Computed values

Within PBE+D3(BJ), a (0001) film of Si3N4 (about 7 Å thick, with As for the outermost N) is found to have a calculated smallest direct gap of 1.297 eV. ordered Mg<sub>0.5</sub>Zn<sub>0.5</sub>O [P3m1] was studied in PBEsol, where its formation energy equals -2.10 eV per atom. Within r2SCAN+D3(BJ), MoSe<sub>2</sub>Te<sub>2</sub>Ti [P3m1] is found to have a density of states within about 0.4 eV of the Fermi level of 0.308 states/eV per atom. A (110) film of YPS (about 11 Å thick, with Se for the outermost O) was studied in PBE, where its electron affinity equals 2.53 eV. Heusler AlFe<sub>2</sub>V was studied in RPBE (remark: doubtful), where its density of states within about 0.2 eV of the Fermi level equals 0.081 states/eV per atom. Within PBE, the (11-20) surface plane of As<sub>2</sub>CoNi [P-3m1] (7.2 Å film) is found to have a mean distance to the nearest neighbour of 2.329 Å, a distance between the film's outermost nuclei of 5.752 Å and a shortest distance between two atoms of 2.257 Å. Within r²SCAN, a neutral In vacancy (VIn) in cubic indium mononitride (32-atom cell) is found to have a mean outward shift of the defect site's first shell of neighbours of 0.242 Å and a largest shift of a host atom of 0.242 Å. Within PBEsol, As<sub>2</sub>In<sub>3</sub>Sb [Cmc2<sub>1</sub>] is found to have an energy of mixing from InSb and InAs in the P63mc structure of 6.909 meV/atom. Within PBEsol, hexagonal WSi2 [P6222] is found to have a lattice constant a of 4.582 Å, a lattice constant c of 6.611 Å, a density of 9.946 g/cm³, a mean distance to the nearest neighbour of 2.564 Å and a shortest distance between two atoms of 2.559 Å. Experiment gives WSi2 (P6222) a = 4.614, c = 6.414 Å (hexagonal) and a density of 10.12 g/cm³ (CrSi2 type (C40), X-ray density). Within HSE06@PBE, a neutral Si vacancy (VSi) in ordered Ge<sub>0.5</sub>Si<sub>0.5</sub>O<sub>2</sub> [C222<sub>1</sub>] (24-atom cell) (remark: doubtful) is found to have a calculated widest gap near the Fermi level of 2.759 eV. Within r²SCAN, AsBaCdF [P4/nmm] (remark: doubtful) is found to have a lattice constant c of 9.576 Å. Experiment gives it c = 9.547 Å (powder). Within LDA, the (001) surface plane of NbPS [Immm] (17.8 Å film) (remark: doubtful: it includes the strain energy of another functional's geometry) is found to have a surface energy of 1.53 J/m².